Sn3Si2Ge in Imm2, -0.5% biaxial strain in the (001) plane
functional: DFT-r2SCAN
theoretical band gap E$_{g}$: 0.45 eV

Zn3GaAlO6 in R3m
functional: HISS
theoretical band gap E$_{g}$: 4.22 eV

LaNiGa$_{3}$ in I4mm
functional: DFT-HSE06
theoretical band gap E$_{g}$: 0.00 eV

ScSH in P$\bar{6}$m2
functional: DFT-PBEsol
theoretical band gap E$_{g}$: 0.75 eV

AsSeCl in P3m1, +1.5% biaxial strain in the (0001) plane
functional: rVV10
theoretical band gap E$_{g}$: 0.88 eV

Mo$_{2}$C in P$\bar{3}$m1
functional: LAK
theoretical band gap E$_{g}$: 0.00 eV
observed: Mo2C (hexagonal, L'3 type, P63/mmc): band gap = 0 eV (a metal, no gap)

C54 RuAl$_{2}$, -0.75% uniaxial strain along [010]
functional: DFT-PBEsol
remark: doubtful: the gap is so narrow that the bands may be crossed or inverted
theoretical band gap E$_{g}$: 0.07 eV
observed: unstrained RuAl2 (Fddd): band gap = 0.3 eV (polycrystal, 95% dense, Arrhenius fit of resistivity above 500 K)

Rb$_{2}$TeS$_{2}$ in Cmc2$_{1}$, +1% biaxial strain in the (001) plane
functional: DFT-HSE06
theoretical band gap E$_{g}$: 1.96 eV